DFT-r2SCAN predicts that the (10-10) surface of Cs3KSn4P4 (P63mc) has a surface energy of 0.38 J/m2.
DFT-r2SCAN predicts that YScAl (No. 62) has a volume of 24.0 Å³/atom.
DFT-r2SCAN predicts that Ti3Hg2B4 (No. 164) has a formation energy of -0.75 eV/atom.
DFT-r2SCAN predicts that ScRh3Ge2 (No. 183) has a density of 8.41 g/cm³, an energy above competing phases of 133 meV/atom, a cohesive energy of 5.40 eV/atom and a states at Fermi level of 0.20 per eV per atom.
DFT-r2SCAN predicts that the HfZn(111) surface (No. 221) has a surface energy of 2.10 J/m2.
In experiments on Hf3N4 (I-43d), the volume is 10.75 Å³/atom (diffraction). r2SCANh gives cubic Hf3N4 a volume of 10.7 Å³/atom.
r2SCAN+rVV10 gives LiGeO2F (No. 11) a volume of 8.8 Å³/atom.
DFT-r2SCAN predicts that TcPt4 (No. 166) has a density of 19.38 g/cm³, an energy above competing phases of 68 meV/atom, a cohesive energy of 5.88 eV/atom and a states at Fermi level of 1.31 per eV per atom.
DFT-r2SCAN gives cubic SrVO3 (Pm-3m) a bulk modulus of 198 GPa.
G₀W₀@HSE06 predicts that In4GaAs5 (I-4m2) (start: HSE06, carriers: electrons) has an electron mass by G0W0, in the lightest direction of 0.04 mₑ, an electron mass by G0W0, in the heaviest direction of 0.04 mₑ, an assured density-of-states mass of the electrons by G0W0 of 0.03 mₑ, a complexity factor of the electrons by G0W0 of 0.8 and an assured complexity factor of the electrons by G0W0 of 0.8.
DFT-r2SCAN gives Co2GaB2 (No. 71) a formation energy of -0.18 eV/atom.
an optimally tuned hybrid (PBE-based, with a spin-orbit correction) predicts that BaCu2SnS4 (No. 20) has a calculated excess of the least direct gap over the band gap, by the optimally tuned hybrid of 0.09 eV.
r2SCAN+U+rVV10 predicts that Co2(SeO3)(TeO3) (No. 148) has a density of 5.07 g/cm³.
DFT-r2SCAN predicts that the InAlBr4(001) surface (No. 52) has a surface energy of 0.05 J/m2.
DFT-r2SCAN gives the Ga2TiO5(001) surface (No. 14) a surface energy of 0.99 J/m2.
r2SCAN+rVV10 gives Cd2TeI2 (No. 119) a bulk modulus of 18 GPa.
DFT-r2SCAN predicts that the Sr2ZnO3(001) surface (No. 71) has a surface energy of 0.75 J/m2.
r2SCAN+D4 gives BPO4NH3 (No. 1) a formation energy of -1.69 eV/atom.
r2SCAN+rVV10 predicts that Ca2Y2HfSi3O13 (P-1) has a volume of 11.7 Å³/atom.
DFT-r2SCAN gives Ba4Ti6O13N (No. 139) a density of 5.73 g/cm³, an energy above competing phases of 15 meV/atom, a cohesive energy of 6.47 eV/atom and a states at Fermi level of 0.12 per eV per atom.
r2SCAN+rVV10 predicts that Sc6Ge7Br14Cl18 (No. 1) has a formation energy of -1.58 eV/atom.
DFT-HSE06 predicts that Lu2Ge2O7 (No. 4) has a calculated least direct gap of 4.50 eV and a calculated band gap with spin-orbit coupling of 4.46 eV.
r2SCAN+rVV10 gives HgSn3Se7 (R-3) a mean surface energy of the equilibrium shape of 0.29 J/m², a share of the equilibrium shape on its main form of face of 50 %, a flatness of the equilibrium shape of 2.66, an elongation of the equilibrium shape of 1, a sphericity of the equilibrium shape of 0.79 and a formation energy of a 5 nm particle of -0.318 eV per atom.
r2SCAN+rVV10 gives Na2NiTeO6 (R-3) a density of 4.74 g/cm³ and a cohesive energy of 4.12 eV/atom.
DFT-HSE06 gives Cd3I5 (No. 12) a calculated band gap of 2.51 eV.
DFT-r2SCAN predicts that the Zr2O(01-13) surface (No. 164) has a work function of 3.15 eV.
DFT-r2SCAN gives Ti2TaC2Bi (P63/mmc) a volume of 14.1 Å³/atom.
DFT-r2SCAN gives Sc12Hf11WN24 (No. 187) a shear modulus of 187 GPa and a Young's modulus of 450 GPa.
r2SCAN+rVV10 predicts that RbNbTe2 (No. 194) has a volume of 29.1 Å³/atom.
DFT-HSE06 predicts that SiB2O5 (No. 19) has a calculated band gap of 8.85 eV.
r2SCAN+rVV10 predicts that AlGeS3 (R-3) has a barrier to sliding of 1.37 meV/Å².
r2SCANh gives Ru2TaIn (No. 225) a net magnetic moment of 0.00 μB/atom.